| Crystal | Symmetry | System | Method | Remark | Result | experimental value |
|---|---|---|---|---|---|---|
| ordered W0.5Mo0.5 | Cmmm | - | GGA-PBEsol | doubtful: it includes the strain energy of another functional's geometry | formation energy per atom 0.00 eV per atom | - |
| FeInNP | Pmm2 | (001) plane strained biaxially by +3% | GGA-PBEsol | - | unit-cell parameter a 3.497 angstrom; unit-cell edge length b 3.678 angstrom; unit cell dimension c 4.816 angstrom; mass density 5.782 g/cm3; ⟨dNN⟩ 2.034 angstrom; shortest bond length from Fe to its first coordination sphere 1.875 angstrom | - |
| Mg2GeSiO6 | Cc | +2.4% uniaxial strain along [010] | r2SCAN meta-GGA | - | conduction-band effective mass 0.46 m_0 | - |
| titanium platinum nickel silicide (TiPtNi2Si4) | Pm | - | r2SCAN meta-GGA | - | average nearest-neighbor distance at the 16-coordinate Ti site 3.036 angstrom | - |
| α-quartz SiO2 | P3221 | - | PBE+D3 | - | calculated bandgap 6.91 eV | band gap = 9.0 eV (quartz, approximate) |
| hafnium germanate | P-42_1m | - | MACE-MPA-0 (machine-learned potential) | - | cell volume per atom 11.1 Å3/atom | HfGeO4 (I41/a): volume = 10.34 Å³/atom (diffraction) |
| diamond (carbon) | - | - | r2SCAN meta-GGA | without LO-TO splitting | highest phonon wavenumber at q = 0 (without LO–TO splitting) 1325 cm^-1 | highest zone-centre phonon = 1332 cm⁻¹ (diamond, single crystal, Raman) |
| potassium zinc selenide (K6ZnSe4) | P6_3mc | pressurized to 1.5 GPa | r2SCAN meta-GGA | - | calculated smallest valence-to-conduction band gap at the same k-point 2.157 eV | - |
| Fe5CoPtNi intermetallic | P4/mmm | uniaxial strain ε = -0.8% along [010] | GGA-PBEsol | - | density of electronic states g(E) within roughly 0.2 eV on either side of the Fermi level 1.008 states/eV per atom; spin polarisation in the vicinity of the Fermi level -39.88 %; maximum site-projected spin moment 2.595 μB; strain energy Es 0.131 meV atom⁻¹; axial stress under uniaxial loading (tensile positive) -0.394 GPa | - |
| antiperovskite Sc3BIn | Pm-3m | - | r2SCAN meta-GGA | - | Poisson's ratio (Voigt–Reuss–Hill average) 0.207; polycrystalline longitudinal sound velocity 6.231 km/s; polycrystalline shear wave velocity 3.788 km/s; Debye temperature from elastic constants 454.6 K | - |
| ordered Sn0.5Si0.5O2 | Cmmm | (100) plane strained biaxially by -3% | MACE-MPA-0 (machine-learned potential) | - | lowest zone-centre optic mode frequency (negative when imaginary) 131.6 cm^-1 | - |
| SrAgSCl | P4/nmm | - | r2SCAN meta-GGA | - | calculated bandgap 1.67 eV | - |
| In5BN6 | R3 | - | WC | doubtful: it includes the strain energy of another functional's geometry | formation energy per atom -0.18 eV per atom | - |
| FeCoPd intermetallic | P3m1 | uniaxial strain ε = +1% along [0001] | AM05 | - | density of electronic states g(E) within roughly 0.2 eV on either side of the Fermi level 1.224 states/eV per atom; average Fermi velocity 2.370 10⁵ m/s; spin polarisation in the vicinity of the Fermi level -72.31 %; maximum site-projected spin moment 2.689 μB | - |
| Mn2PAs | Pmc21 | -0.75% biaxial strain in the (001) plane | SevenNet-0 (machine-learned potential) | - | strain energy Es 0.690 meV atom⁻¹; ⟨σ∥⟩ (tension positive) -1.160 GPa | - |
| WTe2 | - | sheet, -0.5% biaxial strain in its plane | GGA-PBEsol | - | strain energy Es 0.752 meV atom⁻¹; mean in-plane stress (σxx + σyy)/2 (negative in compression) -0.583 N/m | - |
| NbTiN2 | P4/mmm | -2% biaxial strain in the (100) plane | MACE-MPA-0 (machine-learned potential) | - | strain energy Es 11.59 meV atom⁻¹; ⟨σ∥⟩ (tension positive) -9.310 GPa | - |
| schreibersite (triiron phosphide) | - | uniaxial strain ε = -0.5% along [001] | GGA-PBEsol | - | unit-cell parameter a 8.911 angstrom; unit cell dimension c 4.292 angstrom; mass density 7.737 g/cm3; ⟨dNN⟩ 2.228 angstrom; shortest bond length from Fe to its first coordination sphere 2.210 angstrom; longest Fe–neighbour distance in the first coordination sphere 2.864 angstrom | unstrained Fe3P (Fe3P type, I-4): density = 7.11 g/cm³; unstrained Fe3P (tetragonal, I-4): a = 9.107, c = 4.46 Å |
| ordered Hf0.25Zr0.5Ti0.25O2 | Cm | - | SCAN | doubtful: it includes the strain energy of another functional's geometry | formation energy per atom -3.71 eV per atom | - |
| reidite (zirconium silicate) | - | - | GGA-PBEsol | without LO-TO splitting | highest phonon wavenumber at q = 0 (without LO–TO splitting) 875 cm^-1 | highest zone-centre phonon = 887 cm⁻¹ (298 K, Raman) |
| copper | - | - | DFT-LDA | - | density of electronic states g(E) within roughly 0.2 eV on either side of the Fermi level 0.295 states/eV per atom; average Fermi velocity 11.00 10⁵ m/s | - |
| calcium indium vanadium oxide (Ca2InVO5) | Ima2 | - | PBE+U | - | maximum site-projected spin moment 1.860 μB | - |
| ordered Cd1.5Zn1.5P2 | P-43m | - | GGA-PBE | - | calculated bandgap 0.00 eV | Cd1.5Zn1.5P2 (alloy, P42/nmc): band gap = 1.06 eV (film, 300 K) |
| sodium arsenide | Fm-3m | uniaxial strain ε = -1% along [110] | optB88-vdW | - | cell volume per atom 22.5 Å3/atom | unstrained Na3As (P63/mmc): volume = 25.17 Å³/atom (diffraction) |
| ordered YTa0.5Nb0.5O4 | Immm | pressurized to 5 GPa | GGA-PBE | - | calculated smallest valence-to-conduction band gap at the same k-point 2.440 eV | - |
| Sn2Zn2GeO8 | C2/m | - | MACE-MPA-0 (machine-learned potential) | - | lowest zone-centre optic mode frequency (negative when imaginary) 84.43 cm^-1 | - |
| Ge2CO2 | - | 2D sheet | PBE+D3 | - | ionization potential (IP) 7.84 eV | - |
| Co2HfGa2 intermetallic | I4/mmm | - | GGA-PBEsol | - | density of electronic states g(E) within roughly 0.2 eV on either side of the Fermi level 0.541 states/eV per atom | - |
| Sb2Se2Te | - | 2D sheet | CHGNet 0.3.0 (machine-learned potential) | without LO-TO splitting | highest phonon wavenumber at q = 0 (without LO–TO splitting) 125 cm^-1 | - |
| hafnium tantalum carbide (HfTaC2) | P4/mmm | - | GGA-PBEsol | - | formation energy per atom -0.87 eV per atom | - |
| scandium niobate | P2_1 | - | MACE-MPA-0 (machine-learned potential) | - | lowest zone-centre optic mode frequency (negative when imaginary) 109.5 cm^-1 | - |
| perovskite-type RbNbO3 | Amm2 | +1% biaxial strain in the (001) plane | GGA-PBEsol | - | longest Nb–neighbour distance in the first coordination sphere 2.257 angstrom; strain perpendicular to the (001) plane -0.525 % | - |